Measurements on Fe(OH)2 (Cmcm) find a volume of 7.45 Å³/atom (diffraction). r2SCAN meta-GGA predicts that Fe(OH)2 (space group P-3m1) has a volume of 8.3 Å³/atom.

r2SCAN meta-GGA gives NaCo2S2 (space group P-3m1) a density of 4.03 g/cm³, a cohesive energy of 3.91 eV/atom and a states at Fermi level of 0.172 per eV per atom.